Computed values

PET-OMat-S (machine-learned potential) predicts that MnCoTe2 [P-3m1, No. 164] has a Hill-averaged shear modulus G_H of 29.57 GPa, an isotropic Young's modulus in the Voigt–Reuss–Hill (VRH) scheme of 74.25 GPa, an elastic constant C11 of 88.15 GPa, an elastic constant C12 of 19.65 GPa, an elastic constant C13 of 40.59 GPa and an elastic constant C33 of 78.78 GPa.

RPBE gives NaCl-type stannous sulfide a Hill-averaged shear modulus G_H of 29.70 GPa, an isotropic Young's modulus in the Voigt–Reuss–Hill (VRH) scheme of 74.32 GPa, an elastic constant C11 of 117.1 GPa, an elastic constant C12 of 16.17 GPa, an elastic constant C44 of 20.52 GPa and a Poisson's ratio (Voigt–Reuss–Hill average) of 0.251. Experiment gives SnS (Pnma) a shear modulus of 23.1 GPa (at room temperature, from the speeds of sound, on a sintered polycrystal), a Young's modulus of 39.6 GPa (ultrasonic pulse echo) and a Poisson's ratio of 0.251 (polycrystal, 97% dense, ultrasonic longitudinal and transverse speeds).